Simulation summary

Calculations on B2 nickel monoaluminide(110) (space group Pm-3m) (d_slab = 8.2 Å) with PBE yield a work function of 4.8 eV. Measurements on it find a work function of 4.81 eV (CsCl structure (B2), (110) face, photoemission low-energy cutoff).
Calculations on SnSiO4(100) (space group I-4) (d_slab = 7.9 Å) with PBE yield a surface energy per unit area of 0.4 J m⁻².
Calculations on a neutral Zn vacancy in ZnSiN2 (space group R3m) (28-atom cell) with PBE+D4+U (remark: doubtful) yield a net spin magnetic moment per cell of 2 μ_B.
With PBEsol, we obtain for monoclinic tricobalt tetraselenide(001) (d_slab = 5.3 Å) a work function of 5.0 eV.
Calculations on CaMnBi2 (space group P4/nmm) with LDA (remark: not the ground state) yield a total magnetic moment per atom of 1.0 Bohr magnetons per atom.
With PBE, we obtain for a neutral germanium monovacancy (V_{Ge}) in chalcopyrite zinc germanium arsenide (supercell size: 32 atoms) a calculated electronic gap between occupied and empty levels of 0.000 eV.
Calculations on the (110) surface of zinc-blende CdTe (space group F-43m) (11.7 Å film) with PBE0@PBE yield a calculated lowest direct bandgap of 2.596 eV. As measured, bulk CdTe (cubic, F-43m) has a band gap of 1.44 eV (direct).
Calculations on InAl3Sb4 (space group P-43m) with PBEsol (remark: doubtful) yield a total (electronic + ionic) dielectric constant of 15.